Simulation summary

Crystal	Space group	System	Theory	Remark	Result	experiment
ScLaBiFeO6	#146	+2.4% (0001) biaxial strain, out-of-plane dimension fixed	GGA-PBEsol	-	average distance from each atom to its closest neighbor 2.095 Å; minimum first-shell distance around O 1.956 Å; distance from oxygen to the furthest atom in its first coordination sphere 2.422 Å	-
intermetallic Ir2Pd	#139	uniaxial [001] strain of -3%	RPBE	-	computed Eg 0.00 eV	-
hcp cadmium	#194	-	GGA-PBE	-	crystallographic density Dx 8.180 g/cm³; average distance from each atom to its closest neighbor 3.068 Å; lattice constant a 3.068 Å; unit-cell parameter c 5.597 Å; average nearest-neighbor distance at the 12-coordinate Cd site 3.190 Å	density = 8.64 g/cm³ (given as specific gravity), a = 3, c = 5.6 Å (hexagonal)
dinickel germanide	#194	+2% (0001) biaxial strain, out-of-plane dimension fixed	BLYP	-	computed Eg 0.00 eV	-
SnGeSi4	#44	+1.5% (001) biaxial strain, out-of-plane dimension fixed	GGA-PBEsol	-	energy relative to the unstrained structure 5.360 meV per atom; mean in-plane normal stress in the tension-positive convention 2.518 GPa	-
SnGa4Se7	Pc	-1% uniaxial strain along [001]	r2SCAN meta-GGA	-	lattice constant a 7.648 Å; lattice parameter b 6.759 Å; unit-cell parameter c 13.02 Å; crystallographic density Dx 4.881 g/cm³; average distance from each atom to its closest neighbor 2.427 Å; minimum first-shell distance around Sn 2.775 Å	SnGa4Se7 (Pc): a = 7.577, b = 6.666, c = 13.023 Å (293 K, X-ray diffraction, on the paper's own axes); unstrained SnGa4Se7 (monoclinic, Pc): density = 5.009 g/cm³ (single crystal, X-ray density)
ScGaTa2O8	Imm2	-	SevenNet-0 (machine-learned potential)	-	V/N 11.7 Å3/atom	-
strontium hexaboride	#221	uniaxial strain ∥ [110]: -2.4%, transverse dimensions constant	GGA-PBEsol	-	average distance from each atom to its closest neighbor 1.865 Å; minimum first-shell distance around B 1.667 Å; distance from boron to the furthest atom in its first coordination sphere 1.747 Å	-
AlGaSe2Te	#160	-	r²SCAN+rVV10	doubtful: it includes the strain energy of another functional's geometry	ΔEf -0.57 eV atom⁻¹	-
LiMnRuO4 (lithium manganese ruthenium oxide)	#74	-	PBE+U	-	lattice constant a 5.895 Å; lattice parameter b 5.949 Å; unit-cell parameter c 8.920 Å	-
VReS4 (vanadium rhenium sulfide)	-	two-dimensional (2D) nanosheet	GGA-PBEsol	-	conduction-band effective mass 0.53 m_0	-
YGaAl2N4 (yttrium gallium aluminum nitride)	#156	fixed InGaAl2N4 cell	GGA-PBEsol	-	computed Eg 1.95 eV	-
Si2P2O	Cmc21	-	SevenNet-l3i5 (machine-learned potential)	-	lowest q = 0 optical phonon frequency ν_opt (minus sign if imaginary) 113.7 cm-1	-
Au2BiAsO8	C2	+1% uniaxial strain along [100]	PW91	-	hole effective mass (harmonic mean over directions) 4.515 m_0	-
Pt2CoNiSi4 (platinum cobalt nickel silicide)	#6	-	GGA-PBEsol	-	average nearest-neighbor distance at the 10-coordinate Co site 2.510 Å	-
hafnium oxide	#137	strained +3% in shear between [001] and [100]	GW (G0W0 from PBE)	-	computed minimum vertical band gap 6.444 eV	unstrained HfO2 (monoclinic, P21/c): smallest direct gap = 5.61 eV (powder, 300 K, diffuse reflectance)
Nb2CSi	#59	fixed Zr2CSi cell	r2SCAN meta-GGA	-	average distance from each atom to its closest neighbor 2.323 Å; average distance from the Nb site to its first coordination shell 2.450 Å	-
Ga4TeSe2S	#8	biaxially strained by +2.4% in the (001) plane	DFT-LDA	doubtful: the gap is so narrow that the bands may be inverted	conduction-band effective mass 0.17 m_0	-
W2MoTe6	P3m1	-	rVV10	-	hole effective mass (harmonic mean over directions) 1.387 m_0	-
manganese(II) iodide	-	two-dimensional (2D) nanosheet	HSE06 hybrid DFT	-	largest atomic spin magnetic moment 4.536 μB	-
NaNbO3	R3c	-1.5% uniaxial strain along [0001]	GGA-PBE	doubtful	hole effective mass (harmonic mean over directions) 3.107 m_0	-
RbVGe3O8	#8	-	r2SCAN meta-GGA	-	largest atomic spin magnetic moment 1.770 μB	-
KRb3Ni2O4 (potassium rubidium nickel oxide)	#38	biaxially strained by +2.4% in the (001) plane	HSE06 hybrid DFT	doubtful: it includes the strain energy of another functional's geometry	energy relative to the unstrained structure 6.312 meV per atom	-
magnesium tin nitride	#160	biaxially strained by +3% in the (11-20) plane	GGA-PBEsol	-	strain component in the direction normal to (11-20) -1.658 %	-
K2TaSbO6	#225	-	r2SCAN meta-GGA	doubtful	hole effective mass (harmonic mean over directions) 1.378 m_0	-
Pt2Mo-type VNi2	#71	-	SCAN	doubtful: it includes the strain energy of another functional's geometry	ΔEf -0.25 eV atom⁻¹	-
Hf3Zr3Ti2O16 (hafnium zirconium titanium oxide)	#5	-	GGA-PBE	-	hole effective mass (harmonic mean over directions) 3.343 m_0	-
TaMo2N3 (tantalum molybdenum nitride)	#164	biaxially strained by -0.75% in the (10-10) plane	GGA-PBEsol	-	V/N 10.0 Å3/atom	-
CdSn2GeO4	Cm	at 4.5 GPa	rSCAN	-	computed Eg 0.76 eV	-
MgZnAs2O7	#5	-	MACE-MPA-0 (machine-learned potential)	-	V/N 12.3 Å3/atom	-
RbYOTe	Pmm2	-	GGA-PBE	-	computed minimum vertical band gap 0.223 eV	-
HZO	#7	biaxially strained by +1.5% in the (100) plane	GGA-PBE	-	distance from zirconium to the furthest atom in its first coordination sphere 2.363 Å; strain component in the direction normal to (100) -0.910 %	-